Calculated properties

YCuTe2 [P2/m] | r2SCAN+rVV10 | magnetic moment per atom: 0.00 μ_B/atom
Y3Sn [P42/n, no. 86] | DFT (r2SCAN) | B0: 56 GPa
Ta2Fe3Be [R-3m, no. 166] | DFT (r2SCAN) | formation enthalpy: -0.16 eV per atom
Mg2Si2Sb3P [C2, no. 5] | r2SCANh | formation enthalpy: -0.22 eV per atom
ZnCo3Fe8O16 [P-4m2, no. 115] | Boltzmann equation in r2SCAN+U | mode-averaged phonon linewidth normalized by frequency at 300 K in r2SCAN with a Hubbard U correction: 1.8 %
CoPO4 [Cc, no. 9] | r2SCAN+U | phonon mean free path at 50% cumulative lattice thermal conductivity at 300 K (BTE, r2SCAN+U): 2.4 nm | four-phonon scattering fraction for heat-carrying modes at 300 K from the Boltzmann transport equation with r2SCAN+U: 60.8 %
TaW7 [P4/mmm] | DFT (r2SCAN) | plasma frequency anisotropy ωp,mid/ωp,max along the principal axes: 1 | solar absorptivity of a planar surface: 38 % | luminous transmittance in daylight (10 nm film): 20 % | plasmonic quality factor −ε1/ε2 at 633 nm: 0.04 | spectral reflectance at 633 nm: 58 % | reflectance difference between polarizations at 633 nm: 1 points
W18O49 [P2/m, no. 10] | DFT (r2SCAN) | crystal density: 7.70 g/cc | energy relative to competing phases: -2 meV/atom | E_coh: 6.52 eV per atom | electronic DOS g(EF): 0.18 per eV per atom; vs measured: density 7.78 g/cm³ (γ, theoretical (X-ray) density)
Mn6Ga2C [P4/mmm, no. 123] | DFT (r2SCAN) | formation enthalpy: -0.16 eV per atom
Sr2(CN2)Cl2 [C2/m, no. 12] | DFT (r2SCAN) | cell volume per atom: 21.2 Å3/atom; vs measured: volume 20.98 Å³/atom (diffraction)
CaLaGa3OS6 [P21, no. 4] | r2SCAN+rVV10 | crystal density: 3.81 g/cc | energy relative to competing phases: 3 meV/atom | E_coh: 4.76 eV per atom
ScPO4 [C2221] | DFT (r2SCAN) | cell volume per atom: 21.6 Å3/atom; vs measured: ScPO4 (I41/amd): volume 10.43 Å³/atom (diffraction)